Computed values

orthorhombic lithium magnesium nitride ((100)-plane biaxial strain: -4.5%, cell clamped out of plane) was studied in DFT-PBE, where its calculated E<sub>gap</sub> equals 2.28 eV. Measurements on unstrained LiMgN (alloy, Fm-3m) find a band gap of 3.3 eV. Within DFT-PBEsol, In2Ga5As2Sb5 [Cm] is found to have a calculated E<sub>gap</sub> of 0.00 eV. dirubidium sulfide [Pnma, #62] was studied in DFT (LDA), where its calculated E<sub>gap</sub> equals 2.07 eV. elemental bismuth [P4/nmm, #129] (pressurized to 4.5 GPa) was studied in DFT-r2SCAN, where its calculated E<sub>gap</sub> equals 0.00 eV. Measurements on Bi (phase not stated) find a band gap of 0.8 eV (monolayer, planar honeycomb bonded to SiC(0001), topologically nontrivial gap). Within r2SCAN+rVV10, Sb2Te3 [R-3m] (+1.5% biaxial strain in the (0001) plane) is found to have a calculated E<sub>gap</sub> of 0.17 eV. Measurements on unstrained Sb2Te3 (tetradymite, R-3m) find a band gap of 0.3 eV (298 K). MnVO<sub>2</sub>S<sub>2</sub> [Pm, #6] (pressurized to 8 GPa) was studied in DFT-PBEsol, where its calculated E<sub>gap</sub> equals 0.00 eV. chalcopyrite copper indium selenide [I-42d, #122] (uniaxial strain ε = -3% along [001]) was studied in revPBE+D3, where its calculated E<sub>gap</sub> equals 0.00 eV. As measured, unstrained CuInSe2 (chalcopyrite, I-42d) has a band gap of 1.04 eV (single crystal, 300 K, spectroscopic ellipsometry). BiTaTe<sub>4</sub> [Pmn2<sub>1</sub>, #31] was studied in optB86b-vdW, where its calculated E<sub>gap</sub> equals 0.00 eV. Within DFT-PBEsol, Sc<sub>2</sub>YAlO<sub>6</sub> [R3, #146] is found to have a calculated E<sub>gap</sub> of 4.39 eV. Within DFT-r2SCAN, MgCuAsCl [I-4m2, #119] is found to have a calculated E<sub>gap</sub> of 0.00 eV. Within HSE06@PBE, ordered Cd<sub>0.5</sub>Zn<sub>0.5</sub>Te [R3m, #160] is found to have a calculated E<sub>gap</sub> of 1.59 eV. Within RPBE, PbBi [C2/m, #12] is found to have a calculated E<sub>gap</sub> of 0.00 eV. Ta<sub>5</sub>MoC<sub>6</sub> [C2/m, #12] (pressurized to 20 GPa) was studied in DFT-r2SCAN, where its calculated E<sub>gap</sub> equals 0.00 eV. Within r2SCAN+rVV10, Ge<sub>2</sub>SbInTe<sub>5</sub> [P3m1, #156] (P3m1 configuration, 20% heteroatomic pairs) is found to have a calculated E<sub>gap</sub> of 0.20 eV. zinc-blende aluminium antimonide was studied in DFT-PBEsol, where its calculated E<sub>gap</sub> equals 1.13 eV. In the lab, it shows a band gap of 1.62 eV (zincblende). wurtzite aluminium nitride was studied in DFT-HSE06, where its calculated E<sub>gap</sub> equals 5.75 eV. In experiments on it, the band gap is 6.2 eV (wurtzite, 300 K, direct). cesium lead iodide dibromide [P4/mmm, #123] was studied in DFT-r2SCAN, where its calculated E<sub>gap</sub> equals 1.79 eV. Within DFT-HSE06, ordered PbSn<sub>2</sub>Se<sub>1.5</sub>Te<sub>1.5</sub> [P2/m, #10] ((001) plane strained biaxially by -2.4%) is found to have a calculated E<sub>gap</sub> of 0.00 eV. Within AM05, dimanganese phosphide [P-62m, #189] is found to have a calculated E<sub>gap</sub> of 0.00 eV. Measurements on it find a band gap of 0 eV (a metal, no gap). Within HSE03, CsPbI<sub>2</sub>Br [Pmmm, #47] (input space group Pmmm, No. 47) is found to have a calculated E<sub>gap</sub> of 2.64 eV. Within GW (G0W0 from PBE), cubic sodium metatantalate [Pm-3m, #221] (uniaxial strain ε = +1.5% along [001]) is found to have a calculated E<sub>gap</sub> of 3.35 eV. Experimentally, unstrained NaTaO3 (perovskite, Pnma) has a band gap of 4.0 eV (powder, diffuse reflectance). Within DFT-HSE06, Al2CS [P3m1] (-0.8% biaxial strain in the (11-20) plane) is found to have a calculated E<sub>gap</sub> of 2.44 eV. ZrN [P63/mmc] (started as wurtzite) was studied in revPBE, where its calculated E<sub>gap</sub> equals 0.00 eV. Experimentally, ZrN (Fm-3m) has a band gap of 0 eV (a metal, no gap). ordered In<sub>0.5</sub>Al<sub>0.5</sub>P [P3m1, #156] was studied in DFT-r2SCAN, where its calculated E<sub>gap</sub> equals 1.45 eV. Experiment gives In0.5Al0.5P (alloy, F-43m) a smallest direct gap of 2.61 eV (film, 6e+17 carriers per cm³, p-type cladding layer in laser structure, photoreflectance). Within rev-vdW-DF2, Ge<sub>2</sub>Sb<sub>2</sub>SeTe<sub>4</sub> [Cm, #8] ((001)-plane biaxial strain: +1.6%, cell clamped out of plane) is found to have a calculated E<sub>gap</sub> of 0.00 eV. Experiment gives Ge2Sb2SeTe4 (alloy, R-3m) a band gap of 0.59 eV (film, FTIR reflectance and ellipsometry). Within DFT-PBEsol, NaH<sub>2</sub>PO<sub>3</sub>Te [Cm, #8] is found to have a calculated E<sub>gap</sub> of 2.85 eV. Within PBEsol+D3, In3Al3P2As4 [Cm] (+1.6% biaxial strain in the (010) plane) is found to have a calculated E<sub>gap</sub> of 0.74 eV. Within DFT-PBE, BiPd [Cmc2<sub>1</sub>, #36] ((001)-plane biaxial strain: +1%, cell clamped out of plane) is found to have a calculated E<sub>gap</sub> of 0.00 eV. Experiment gives unstrained BiPd (orthorhombic, Cmc21) a band gap of 0 eV (a metal, no gap). Within GW (G0W0 from PBE), cubic strontium titanium trioxide [Pm-3m, #221] ((001) plane strained biaxially by +0.8%) is found to have a calculated E<sub>gap</sub> of 3.13 eV. Measurements on unstrained SrTiO3 (Pm-3m) find a band gap of 3.24 eV (powder, diffuse reflectance). Within DFT-PBE, AgCu<sub>7</sub>O<sub>4</sub> [R-3m, #166] is found to have a calculated E<sub>gap</sub> of 0.47 eV. Within DFT-r2SCAN, ordered Mg<sub>0.8</sub>Cd<sub>0.2</sub>Te [R3m, #160] is found to have a calculated E<sub>gap</sub> of 2.23 eV. orthorhombic lanthanum orthotantalate was studied in WC, where its calculated E<sub>gap</sub> equals 3.38 eV.